1. La3YO (Pm-3m), at 2 GPa: r2SCAN meta-GGA atomic volume 27.0 A^3/atom
2. cubic Mg2Si, (111) in-plane biaxial strain of +2%: r2SCAN0 atomic volume 21.6 A^3/atom [experiment: unstrained Mg2Si (Fm-3m): volume 21.22 Å³/atom (diffraction)]